Crystal	Symmetry	Case	Theory	Remark	Result	expt.
InScO3	C2/m	(100) surface, 11.5 Å film	LAK	-	IP 6.44 eV	-
rhombohedral Sb2Se3	R-3m	sheet, 3 layers	PBE+D4	-	IP 5.11 eV	Sb2Se3 (orthorhombic, Pbnm setting, Pnma): ionisation energy = 5.13 eV ((100) face, XPS valence band edge and secondary electron cut-off)
LaYAl<sub>2</sub>O<sub>6</sub>	R32, No. 155	Pb incorporated on the Al sublattice, 1 in 8	DFT-PBEsol	doubtful	substitution energy E<sub>sub</sub> 8.56 eV	-
NiPd<sub>3</sub>	Pm-3m, No. 221	-	DFT-PBEsol	-	elastic Debye temperature θ<sub>D</sub> 342.8 K	-
HfWO<sub>4</sub>	Cmmm, No. 65	Sn incorporated on the W sublattice, 1 in 4	DFT-PBEsol	doubtful	DOS within ~0.4 eV of E<sub>F</sub> 0.426 states/eV per atom	-
wurtzite AlN	P63mc	neutral Al vacancy, 36-atom cell	DFT-r2SCAN	-	theoretical maximum bandgap in the neighbourhood of the Fermi energy 3.328 eV; theoretical energy separation between the highest filled and lowest empty states 0.602 eV	undoped AlN (wurtzite, P63mc): band gap = 6.2 eV (298 K)
Ag<sub>4</sub>BrClI<sub>2</sub>	I4mm, No. 107	-	vdW-DF-C09	-	theoretical minimum direct band gap 0.988 eV	-
Co<sub>2</sub>Pd	P-3m1, No. 164	(11-20) face, 3.9 Å film	DFT-r2SCAN	doubtful: it includes the strain energy of another functional's geometry	surface energy per unit area 1.99 J m-2	-
Pb<sub>2</sub>Si<sub>2</sub>GeC<sub>3</sub>	Fmm2, No. 42	-	PET-OMat-S (machine-learned potential)	doubtful: it relaxed to a cell whose proportions differ from the given one's by over 8%	frequency of the highest optical mode at Γ in the computed cell 827.1 cm⁻¹; alloy formation enthalpy from the P-4m2 parent compounds PbSiGe<sub>2</sub> and PbSiC<sub>2</sub> 123.4 meV/atom	-
Li3Cd	Fm-3m	neutral Li-on-Cd antisite, 32-atom cell	DFT-PBEsol	-	average outward relaxation of the first-neighbor shell around the defect 0.040 Å; maximum host-atom displacement 0.079 Å	-
InGaSc<sub>2</sub>O<sub>6</sub>	Cm, No. 8	-	DFT-PBE	-	electron band mass 0.38 m_e	-
Nb6HgSn	Pm-3	-	DFT-PBE	-	heat of formation 0.00 eV per atom	-
HfZr<sub>3</sub>O<sub>8</sub>	P1, No. 1	-	DFT-PBEsol	-	V/N 11.6 Å³/atom	-
Sn<sub>2</sub>GeSeTe<sub>2</sub>	P2<sub>1</sub>/m, No. 11	(010) face, 6.5 Å film	HSE06@PBE	-	conduction band minimum below the vacuum level 3.90 eV	-
Nb<sub>2</sub>SiC	P4/mmm, No. 123	(110) face, 4.8 Å film	DFT-PBE	-	theoretical band gap 0.00 eV	-
HfVO<sub>4</sub>	P2<sub>1</sub>/c, No. 14	(001) face, 10.2 Å film	DFT-r2SCAN	-	maximum spin magnetic moment on a single atom 1.201 μ_B	-
Rb<sub>2</sub>SnBr<sub>4</sub>Cl<sub>2</sub>	I4/mmm, No. 139	-	SevenNet-l3i5 (machine-learned potential)	-	frequency of the highest optical mode at Γ in the computed cell 268.9 cm⁻¹; alloy formation enthalpy from the Fm-3m parent compounds Rb<sub>2</sub>SnBr<sub>6</sub> and Rb<sub>2</sub>SnCl<sub>6</sub> 4.228 meV/atom	-
B2 CoFe	-	(110) face, 5.9 Å film	DFT-PBEsol	-	magnetic moment per atom 2.25 μB per atom	-
Al3In2GaTe3Se3	-	sheet	revPBE	doubtful	conduction band minimum below the vacuum level 3.12 eV	-
Si<sub>8</sub>C<sub>7</sub>Ge	Pm, No. 6	-	optB88-vdW	-	DOS within ~0.4 eV of E<sub>F</sub> 0.079 states/eV per atom	-
MgHg<sub>2</sub>Te<sub>3</sub>	I-4m2, No. 119	(100) face, 4.6 Å film	DFT-PBE	doubtful: it includes the strain energy of another functional's geometry	surface energy per unit area 0.13 J m-2	-
Ti<sub>4</sub>MoN<sub>5</sub>	C2/m, No. 12	(100) face, 4.3 Å film	DFT-PBEsol	-	electron work function 4.05 eV	-
wurtzite MgTe	-	(11-20) face, 13.7 Å film	r²SCAN+rVV10	-	IP 6.17 eV	-
Ca2AuN	P21/m	neutral O interstitial, 32-atom cell, from the pure elements	DFT-PBE	doubtful: it includes the strain energy of another functional's geometry	defect formation energy -2.55 eV	-
tetragonal LaC2	I4/mmm	(110) surface, 13.8 Å film	DFT-PBE	-	theoretical band gap 0.00 eV	bulk LaC2 (tI6 (CaC2 type), I4/mmm): band gap = 0 eV (a metal, no gap)
TiCuAl<sub>4</sub>	I-4m2, No. 119	neutral Ti vacancy, 24-atom cell	DFT-PBE	-	average outward relaxation of the first-neighbor shell around the defect -0.012 Å; maximum host-atom displacement 0.087 Å	-
BaCa<sub>2</sub>Sb<sub>2</sub>	P-3m1, No. 164	-	PET-OMat-S (machine-learned potential)	-	heat of formation -1.05 eV per atom	-
In<sub>3</sub>NAsSb	P3m1, No. 156	neutral interstitial N, 24-atom cell	DFT-PBE	-	DOS within ~0.4 eV of E<sub>F</sub> 0.256 states/eV per atom	-
C16 Zr<sub>2</sub>Rh	-	-	DFT (LDA)	-	DOS within ~0.2 eV of E<sub>F</sub> 1.369 states/eV per atom	-
SnGe3	P-4m2	neutral Sn vacancy, 32-atom cell	DFT-PBE	-	average outward relaxation of the first-neighbor shell around the defect -0.444 Å; maximum host-atom displacement 0.533 Å	-
InAlO<sub>3</sub>	R3c, No. 161	Zn incorporated on the Al sublattice, 1 in 8	DFT-PBEsol	-	total spin moment per cell 1 μ_B; maximum spin magnetic moment on a single atom 0.094 μ_B	-
Nb<sub>2</sub>TaMoS<sub>4</sub>Se<sub>4</sub>	-	sheet	DFT-PBE	-	DOS within ~0.4 eV of E<sub>F</sub> 0.579 states/eV per atom; mixing energy relative to isostructural NbMoS<sub>2</sub>Se<sub>2</sub> and NbTaS<sub>2</sub>Se<sub>2</sub> sheets 2.836 meV/atom	-